First-principles data

Calculations on Ti2InSn (space group I4/mmm) with DFT (r2SCAN) yield a bulk modulus of 92 GPa.

Calculations on Nb4N5 (space group P-4m2) with DFT (r2SCAN) yield a bulk modulus of 283 GPa.

Calculations on AuAs (space group P4_2/mmc) with DFT (r2SCAN) yield a bulk modulus of 86 GPa.

Calculations on Mg2Ti3Pd17Au6 (space group R-3m) with DFT (r2SCAN) yield a bulk modulus of 170 GPa.

With DFT (r2SCAN), we obtain for Ca4TiGe3O12 (space group R-3) a bulk modulus of 157 GPa.

Calculations on Hf7Ge8 (space group P2_1) with DFT-PBEsol yield a bulk modulus of 119 GPa.

Calculations on SrBeS2 (space group I-42d) with DFT (r2SCAN) yield a bulk modulus of 60 GPa.

Calculations on TiWC2 (space group R3m) with DFT (r2SCAN) yield a bulk modulus of 332 GPa.

With r²SCAN+U, we obtain for CaNiSi2O6 clinopyroxene a bulk modulus of 125 GPa. In experiments on CaNiSi2O6 (C2/c), the bulk modulus is 124 GPa (single crystal, single-crystal X-ray P-V data to 7.76 GPa).

With r²SCAN+U+rVV10, we obtain for CuCrO4 (space group Cmcm) a bulk modulus of 87 GPa.

Calculations on AuPO3 (space group C2/c) with r²SCAN+rVV10 yield a bulk modulus of 36 GPa.

With DFT (r2SCAN), we obtain for SmCoGa5 (space group P4/mmm) a bulk modulus of 94 GPa.

Calculations on TbNiGa4 (space group Cmcm) with DFT (r2SCAN) yield a bulk modulus of 99 GPa.

With DFT (r2SCAN), we obtain for HfMoN (space group P4/nmm) a bulk modulus of 268 GPa.

Calculations on LaZnAsTe (space group P3m1) with r²SCAN+rVV10 yield a bulk modulus of 56 GPa.

Calculations on Be6PbGe5P12 (space group P1) with DFT (r2SCAN) yield a bulk modulus of 87 GPa.

With DFT (r2SCAN), we obtain for Sn2NbO4 (space group P42/m) a bulk modulus of 69 GPa.

With r²SCAN+U, we obtain for Mg2NiO3 (space group C2/m) a bulk modulus of 181 GPa.

With DFT (r2SCAN), we obtain for Ni4Pt5 (space group C2/m) a bulk modulus of 229 GPa.

With DFT (r2SCAN), we obtain for Be4TeO7 (space group F-43m) a bulk modulus of 201 GPa.

With r²SCAN+U, we obtain for Ba2TiO4 (space group P21/c) a bulk modulus of 70 GPa.

With DFT (r2SCAN), we obtain for Nb2In5 (space group P4/mbm) a bulk modulus of 100 GPa.

With DFT (r2SCAN), we obtain for Co32Si15B (space group Pm) a bulk modulus of 229 GPa.

Calculations on trigonal Te (space group P3_121) with r²SCAN+rVV10 yield a bulk modulus of 25 GPa. In the lab, it shows a bulk modulus of 24 GPa.

Calculations on MgRhIn (space group F-43m) with DFT-PBEsol yield a bulk modulus of 91 GPa.

With r²SCAN+rVV10, we obtain for WSi2N4 (space group R3m) a bulk modulus of 142 GPa.

With DFT (r2SCAN), we obtain for YTiO2N (space group P2_12_12_1) a bulk modulus of 197 GPa.

Calculations on Nb9Ga4C8 (space group R-3m) with DFT (r2SCAN) yield a bulk modulus of 209 GPa.

Calculations on Y2ZnAl3 (space group Fmmm) with DFT (r2SCAN) yield a bulk modulus of 76 GPa.

With r²SCAN+U, we obtain for elpasolite Cs2KCrF6 a bulk modulus of 41 GPa.

With DFT (r2SCAN), we obtain for LaPdGe (space group P6_3/mmc) a bulk modulus of 91 GPa.

Calculations on ZrTa2 (space group P-3m1) with DFT (r2SCAN) yield a bulk modulus of 149 GPa.